formula  space group  case  theory  remark  highest-frequency Γ mode without LO–TO splitting [cm^-1]  experiment
Sr2SiGeO6  Fm-3m  -  DFT (PBEsol)  without LO-TO splitting  811  -
In5GaAs2P4  No. 5  -  DFT (PBEsol)  without LO-TO splitting  340  -
BaHgAsH  No. 129  -1.5% biaxial strain in (001), no Poisson relaxation  PET-MAD-S 1.6 (machine-learned potential)  without LO-TO splitting  768  -
wurtzite CdS  -  ε_[11-20] = -1%, uniaxial  r2SCAN meta-GGA  without LO-TO splitting  298  CdS (F-43m): highest zone-centre phonon = 246 cm⁻¹ (film, 4.1 nm, 100 K, in situ resonant Raman)
ordered Ga0.75Al0.25P  No. 8  -  DFT (PBEsol)  without LO-TO splitting  458  -
BaPdO3  No. 186  [11-20] axis strained by +2.4%, remaining dimensions unchanged  r2SCAN meta-GGA  without LO-TO splitting  601  -
ScCu2Al3  No. 191  -  DFT (PBEsol)  without LO-TO splitting  518  -
BaAu2Sn2  No. 139  lattice fixed to that of BaAu2Ga2  SOGGA  without LO-TO splitting  198  -
Ba2MgInZn2Ga4  C222  -1% biaxial strain in the (001) plane  CHGNet 0.3.0 (machine-learned potential)  without LO-TO splitting  169  -
Li2AcAlSe3S  No. 8  -  DFT (PBEsol)  without LO-TO splitting  424  -
Zn5SSe2Te2  No. 160  -  PET-OMAD-S (machine-learned potential)  without LO-TO splitting  218  -
Li2Al  No. 63  -  r2SCAN meta-GGA  without LO-TO splitting  403  -
AuInGeO4  No. 82  lattice fixed to that of AgInGeO4  r2SCAN meta-GGA  without LO-TO splitting  791  -
Ca2LaCu  No. 99  -  PET-OMat-S (machine-learned potential)  without LO-TO splitting  153  -
Au2Nb3  No. 139  at p = 3 GPa  PET-OMat-S (machine-learned potential)  without LO-TO splitting  203  -
Lu3FeSb  Pm-3m  -  HSEsol  without LO-TO splitting  178  -